B2 GdRh: theory against experiment

### Lattice constant a
| source | value | notes |
|---|---|---|
| optB88-vdW | 3.452 Å | calculated |
| B3LYP | 3.501 Å | calculated |
| RPBE | 3.497 Å | calculated |
| GGA-PBEsol | 3.405 Å | calculated |
| HSE06+D3 | 3.386 Å | calculated |
| PBE0 | 3.461 Å | calculated |
| AM05 | 3.405 Å | calculated |
| vdW-DF-cx | 3.412 Å | calculated |
| BEEF-vdW | 3.489 Å | calculated |
| GGA-PBE | 3.463 Å | calculated |
| HSE06 | 3.457 Å | calculated |
| rVV10 | 3.483 Å | calculated |
| r²SCAN | 3.447 Å | calculated |
| LDA | 3.368 Å | calculated |
| measured | 3.435 Å | diffraction |